Calculated properties

We ran r2SCAN on Co₂GeNb₂Si (space group P4̄m2) (-1.2% uniaxial strain along [001]) and found that its computed minimum direct energy gap is 1.474 eV.
We ran HSE06 on Cd₂MgTe₇Zn₄ (space group R3m) (at 1 GPa) and found that its computed minimum direct energy gap is 1.852 eV.
When GeS (space group Pmma) is calculated with HSE06+D3(BJ), the computed minimum direct energy gap is 0.906 eV. Measurements on GeS (Pnma) find a smallest direct gap of 1.59 eV (single crystal, 295 K, photoreflectance).
When elpasolite Cl₆Cs₂NaYb is calculated with HSE06 (remark: 4f levels left out), the computed minimum direct energy gap is 6.793 eV.
We ran GW (G₀W₀@PBE) on F₃In₂P₃Sc₂ (space group C2) (-1.5% uniaxial strain along [010]) and found that its computed minimum direct energy gap is 1.344 eV.
When aluminium monoxide (AlO) (space group P4₁2₁2) (on the lattice of GaO) is calculated with HSE06, the computed minimum direct energy gap is 4.182 eV.
We ran r2SCAN on CdPb₂S₄Sn (space group P4mm) (+1.5% biaxial strain in the (001) plane) (remark: doubtful: the gap is so narrow that the bands may be crossed or inverted) and found that its computed minimum direct energy gap is 0.184 eV.
When monosilane (SiH₄) (space group C2/c) (at 2 GPa) is calculated with LDA, the computed minimum direct energy gap is 5.372 eV.
When Ba₄BiO₈Y (space group Cmmm) is calculated with mBJ, the computed minimum direct energy gap is 2.868 eV.
We ran WC on Pb3Mg2Se2Te3 (space group Immm) and found that its computed minimum direct energy gap is 1.107 eV.
We ran HSE06 on OSSb (space group I4/mmm) (remark: doubtful) and found that its computed minimum direct energy gap is 1.431 eV.
We ran r2SCAN on AuBiCs₂ (space group Cmcm) (+1.5% biaxial strain in the (001) plane) and found that its computed minimum direct energy gap is 1.134 eV.
We ran r²SCAN+D3(BJ) on dimorphite (tetraarsenic trisulfide) (-0.5% biaxial strain in the (001) plane) and found that its computed minimum direct energy gap is 2.140 eV.
We ran HSE06 on lithium trisilicate (Li₂Si₃O₇) (space group Pbcm) and found that its computed minimum direct energy gap is 7.245 eV.
When C₁₂H₁₀Br₂ZnN₂O₄ (space group P1̄) is calculated with evGW0@r²SCAN, the computed minimum direct energy gap is 5.321 eV.
We ran DSH on CaB2Se4 (space group Cccm) and found that its computed minimum direct energy gap is 2.760 eV.
When antimony pentachloride (SbCl₅) (space group P2₁/c) (at 3 GPa) is calculated with vdW-DF3-opt2, the computed minimum direct energy gap is 1.594 eV.
When sodium thioarsenate (Na₃AsS₄) (space group I4̄2m) (on the lattice of Ag3AsS4) is calculated with evGW@r²SCAN, the computed minimum direct energy gap is 5.423 eV.
When P₂PbSi (space group I4̄2d) is calculated with HSE12s, the computed minimum direct energy gap is 0.729 eV.
When In₃La₂S₆Y (space group C2/m) (+2.25% biaxial strain in the (010) plane) is calculated with HSE12, the computed minimum direct energy gap is 2.570 eV.
We ran vdW-DF on tin tetrafluoride (SnF₄) (space group C2/c) (at 4 GPa) and found that its computed minimum direct energy gap is 2.471 eV.
We ran evGW0@r²SCAN on KPH (space group P1) (+1.5% uniaxial strain along [100]) and found that its computed minimum direct energy gap is 4.150 eV.
When a 2D sheet of BiInSnTe₄ is calculated with HSE06, the computed minimum direct energy gap is 1.053 eV.
We ran HSE06@PBE on HfSn4Se10 (space group P-3m1) (-1.5% biaxial strain in the (0001) plane) and found that its computed minimum direct energy gap is 1.583 eV.
When Cd₂O₈Zr₃ (space group C2/m) is calculated with HSE06, the computed minimum direct energy gap is 4.960 eV.
When Al₄O₈Si (space group C2/m) (-3.6% biaxial strain in the (001) plane) is calculated with LDA, the computed minimum direct energy gap is 5.316 eV. Measurements on unstrained Al4O8Si (mullite, Pbam) find a band gap of 7.7 eV (single crystal, 2:1-mullite).
When CaGaAlSe3Te (space group P1) is calculated with PBEsol, the computed minimum direct energy gap is 2.139 eV.
We ran r2SCAN on AuRhSe₂ (space group P6₃/mmc) (+2.25% shear strain between [0001] and [11-20]) and found that its computed minimum direct energy gap is 0.860 eV.
We ran HSE06 on Cd₄Hf₃O₁₂Sn (space group P1̄) (+1.5% uniaxial strain along [001]) and found that its computed minimum direct energy gap is 3.718 eV and its optical transition energy (median) is 9.667 eV.
We ran HSE12 on GeO₈Zr₃ (space group I4̄2m) (at 4.5 GPa) and found that its computed minimum direct energy gap is 6.568 eV.
We ran HSE06+D3 on Ba₂Cl₂OS (space group C2) (on the lattice of Ca2SOCl2) and found that its computed minimum direct energy gap is 3.953 eV and its directional harmonic mean hole mass ⟨1/mh*⟩⁻¹ is 1.690 m₀.
We ran GW (G₀W₀@r²SCAN) on Al₄AsGa₃P₆ (space group R3m) (+3.6% biaxial strain in the (0001) plane, other dimensions held) and found that its computed minimum direct energy gap is 2.159 eV.